Compound & Space group & Functional & Average volume per atom [Å3/atom] & expt. \\
\hline
Hg$_2$CdTe$_2$Se & Imm2 & r²SCAN & 33.2 & - \\
CoGa$_4$Al & I4/mcm & r²SCAN & 15.3 & - \\
cubic CdS & F$\bar{4}$3m & r2SCAN+rVV10 & 25.0 & volume 24.81 Å³/atom (diffraction) \\
Na$_4$TiO$_4$ & P$\bar{1}$ & r²SCAN & 13.8 & - \\
Sr$_2$ZnMoO$_6$ & P2$_1$/c & r²SCAN & 12.4 & Sr2ZnMoO6 (I4/m): volume 12.46 Å³/atom (diffraction) \\
LuSnSbO$_6$ & P312 & r²SCAN & 12.2 & - \\
LiCa2Si2 & P4/mbm & r²SCAN & 23.7 & - \\
CaLaFeWO$_6$ & Pc & r2SCAN+U & 12.5 & - \\
NaPr$_2$RuO$_6$ & P2$_1$/c & r2SCAN+rVV10 & 12.9 & volume 12.89 Å³/atom (diffraction) \\
Ti$_5$GaSb$_3$ & P6$_3$/mcm & r²SCAN & 17.8 & - \\
CsGdS$_4$ & P4/nbm & r²SCAN & 26.1 & - \\
Au$_2$TiAl & Fm$\bar{3}$m & OFR2 & 16.2 & - \\
V$_5$SiB$_2$ T2 phase & - & r²SCAN & 11.1 & volume 11.38 Å³/atom (diffraction) \\
A15 Mo$_3$Sn & - & r²SCAN & 16.5 & - \\
Y6MnBi2 & P-62m & r²SCAN & 29.3 & - \\
HfZrC & Imma & r²SCAN & 16.9 & - \\
YIn$_3$N$_4$ & Cm & r²SCAN & 16.2 & - \\
ZrCo$_2$Si$_2$ & I4/mmm & revTPSS & 13.1 & - \\
Fe$_2$P$_3$O$_{10}$ & P2$_1$/m & r2SCAN+U & 11.6 & - \\
KBe$_4$P$_3$ & P4/mmm & LAK & 15.7 & - \\
Mn$_3$Cu & Cmcm & r²SCAN & 13.8 & - \\
Li2MnH4 & Cmmm & r2SCANh & 9.8 & - \\
LaPdGa3 & I-4m2 & r2SCAN+rVV10 & 19.4 & - \\
Ge$_5$Te$_6$ & R$\bar{3}$m & rev-vdW-DF2 & 27.4 & - \\